Simulation summary

Q: What does r²SCAN give for PtRh2Ru in I4/mmm, no. 139?
A: The formation energy is -0.01 eV/atom.

Task: estimate the PBEsol result for Ge2N4Sn in Imma, no. 74 (+1% biaxial strain in the (010) plane).
Answer: lowest optical phonon at the zone centre (negative if imaginary) 100.6 cm⁻¹, mean lattice thermal conductivity at 300 K 22.86 W/(m K) and mean lattice thermal conductivity at 300 K with a single isotope of each element 23.78 W/(m K)

Task: estimate the DD-r²SCANH result for O2SrZn in Pnma, no. 62 (at 12 GPa).
Answer: calculated smallest direct gap 5.014 eV
Experimentally, O2SrZn (Pnma) has a band gap of 3.95 eV (nanostructure, optical absorption edge).

Task: estimate the PET-MAD-S 1.6 (machine-learned potential) result for Al2AsGaInN3 in Pm, no. 6 (remark: without LO-TO splitting).
Answer: highest zone-center phonon frequency 606 cm-1

Q: What does PBEsol give for GeMgRb2Te4 in I-42m, no. 121 (-0.8% biaxial strain in the (100) plane)?
A: The lowest optical phonon at the zone centre (negative if imaginary) is 42.47 cm⁻¹.

Q: What does LDA give for InMgYZn2 in I-4m2, no. 119?
A: The formation energy is -0.35 eV/atom.

Task: estimate the PBEsol result for Al2RuZr in F-43m, no. 216.
Answer: volume 15.7 Å³/atom

Q: What does rVV10 give for Ca2RuZn3 in R-3m, no. 166?
A: The formation energy is -0.28 eV/atom.

Q: What does optB88-vdW give for Mo3Al in Immm?
A: The density of states within about 0.2 eV of the Fermi level is 0.788 states/eV per atom and the mean Fermi velocity is 3.625 10⁵ m/s.

Task: estimate the PBEsol result for BeCd3S4 in P-43m, no. 215 (+1% biaxial strain in the (001) plane, other dimensions held).
Answer: static dielectric constant 9.7

Task: estimate the r²SCAN result for AlCuNi in Cmcm, no. 63 (+1.2% biaxial strain in the (010) plane).
Answer: lattice constant a 3.103 Å, lattice constant b 11.72 Å, lattice constant c 3.906 Å, density 6.976 g/cm³, mean distance to the nearest neighbour 2.475 Å and shortest distance from Ni to its first shell of neighbours 2.467 Å

Q: What does PBEsol give for Sr2HfTe4 in Pbam (remark: doubtful: the gap is so narrow that the bands may be inverted)?
A: The hole mass (harmonic mean over directions) is 0.310 m_e.

Task: estimate the LDA result for ZnSnBr6 in R-3.
Answer: elastic constant C13 26.25 GPa, elastic constant C33 70.74 GPa, elastic constant C44 20.55 GPa, Poisson's ratio (Hill average) 0.284, longitudinal speed of sound in a polycrystal 3.348 km/s and transverse speed of sound in a polycrystal 1.840 km/s

Task: estimate the rVV10 result for 1T-Se2Sn (+4.5% uniaxial strain along [11-20], other dimensions held).
Answer: lowest optical phonon at the zone centre (negative if imaginary) 106.1 cm⁻¹

Task: estimate the PET-MAD-S 1.6 (machine-learned potential) result for Nb2TaV2 in Cm, no. 8.
Answer: formation energy 0.03 eV/atom

Task: estimate the r²SCAN+rVV10 result for Nb2O7Pb2 in Cmc2_1, no. 36.
Answer: hole mass (harmonic mean over directions) 1.568 m_e

Task: estimate the r²SCAN+D3(BJ) result for Pt3RhCu2Al6 in I4mm (+2% biaxial strain in the (001) plane).
Answer: density of states within about 0.4 eV of the Fermi level 0.336 states/eV per atom and mean in-plane stress, positive in tension 4.148 GPa

Task: estimate the r²SCAN result for HfMg6O8 in Fm-3m, no. 225.
Answer: mean electron effective mass 0.38 m_e

Q: What does PBEsol give for GaMn4Si4Zn3 in Amm2, no. 38?
A: The calculated band gap is 0.00 eV.

Task: estimate the PBEsol result for BaHgS2 in R-3m, no. 166.
Answer: volume 37.8 Å³/atom
When BaHgS2 (Pmc21) is measured, the volume is 27.86 Å³/atom (296 K, diffraction).

Task: estimate the LAK result for Fe2CoNiPd4P4 in I-42m (+6.75% shear strain between [100] and [001]).
Answer: density of states within about 0.4 eV of the Fermi level 0.351 states/eV per atom

Task: estimate the HSE06 result for BaSr2Zn in P4/mmm, no. 123.
Answer: calculated band gap 0.00 eV

Task: estimate the SevenNet-0 (machine-learned potential) result for Hf2GaAs3 in P-4m2.
Answer: formation energy -0.71 eV/atom

Task: estimate the PBEsol+DMFT result for Rh3W in P6_3/mmc, no. 194.
Answer: largest lasting moment of a d shell in the paramagnet 0.078 μB, largest instantaneous moment of a d shell 1.278 μB and mass enhancement of the quasiparticles 1.148

Task: estimate the PBEsol result for RuCuGa2 in P4/mmm (remark: without LO-TO splitting).
Answer: highest zone-center phonon frequency 248 cm-1

Task: estimate the HSE06+D3 result for ScI3 in R-3 (+3% biaxial strain in the (0001) plane).
Answer: volume 42.2 Å³/atom

Task: estimate the BEEF-vdW result for Ge2MgPdY in I-4m2, no. 119.
Answer: volume 19.4 Å³/atom

Q: What does PBEsol give for AgMo6Rh in Pm-3, no. 200?
A: The lowest optical phonon at the zone centre (negative if imaginary) is 105.4 cm⁻¹.

Q: What does r²SCAN+D3(BJ) give for AlMg in Cmmm, no. 65 (on the lattice of MgZn)?
A: The density of states within about 0.4 eV of the Fermi level is 0.338 states/eV per atom, the Drude plasma energy (mean over directions) is 8.641 eV and the resistivity times mean free path, ρλ (mean over directions) is 8.180 10⁻¹⁶ Ω m².

Task: estimate the EAM (force field) result for Pt2W in Immm, no. 71 (-1.5% uniaxial strain along [100]).
Answer: energy relative to the unstrained cell 1.912 meV/atom and uniaxial stress, positive in tension -2.603 GPa

Q: What does PET-OMat-S (machine-learned potential) give for RhVZr2 in P4/mmm, no. 123?
A: The formation energy is -0.35 eV/atom.

Q: What does PBEsol give for Be3HgS3Se in R3m, no. 160 (-1% uniaxial strain along [11-20]) (remark: doubtful)?
A: The static dielectric constant is 10.7.